First-principles data

rhombohedral SnB₂TiS₆ (R3̄), +0.5% isotropic strain within the (0001) plane | LDA (remark: without LO-TO splitting) | highest optical phonon frequency at Γ: 829 cm⁻¹
trigonal BePb₂SSe₂ (P3̄m1) | MACE-MPA-0 (machine-learned potential) (remark: without LO-TO splitting) | highest optical phonon frequency at Γ: 292 cm⁻¹
cubic Ti-Fe-Ni-Al compound TiFeNiAl (F4̄3m), +1.5% isotropic strain within the (001) plane | r2SCAN (remark: without LO-TO splitting) | highest optical phonon frequency at Γ: 347 cm⁻¹
rhombohedral CdZn₆S₇ (cadmium zinc sulfide) (R3m), sheared by +1.8% between the [112̄0] and [0001] axes | Stillinger-Weber (force field) (remark: without LO-TO splitting) | highest optical phonon frequency at Γ: 467 cm⁻¹
monoclinic MgWO₄ (magnesium tungsten oxide) (P2₁/c) | PBEsol (remark: without LO-TO splitting) | highest optical phonon frequency at Γ: 1029 cm⁻¹; vs experiment: MgWO4 (P2/c): highest zone-centre phonon = 917 cm⁻¹ (Raman spectroscopy)
cubic Mg-Sc-Zn compound Mg₂ScZn (F4̄3m) | PBEsol (remark: without LO-TO splitting) | highest optical phonon frequency at Γ: 281 cm⁻¹
trigonal IrSF (P3m1), pressurized to 2 GPa | rVV10 (remark: without LO-TO splitting) | highest optical phonon frequency at Γ: 450 cm⁻¹
Cs2TlCl5 (I4mm) | PET-OMAD-S (machine-learned potential) (remark: without LO-TO splitting) | highest optical phonon frequency at Γ: 274 cm⁻¹
BiInSb2Se6 (Cm) | r²SCAN+D3(BJ) (remark: without LO-TO splitting) | highest optical phonon frequency at Γ: 209 cm⁻¹
monoclinic K₂Na₂PbO₄ (potassium sodium lead oxide) (C2/m) | SevenNet-l3i5+D3(BJ) (machine-learned potential) (remark: without LO-TO splitting) | highest optical phonon frequency at Γ: 478 cm⁻¹
rhombohedral In₅N₂P₂As (R3m) | PBEsol (remark: without LO-TO splitting) | highest optical phonon frequency at Γ: 509 cm⁻¹
tetragonal FeGe₂ (iron germanide) (I4/mcm), +1.6% isotropic strain within the (110) plane | PBEsol (remark: without LO-TO splitting) | highest optical phonon frequency at Γ: 291 cm⁻¹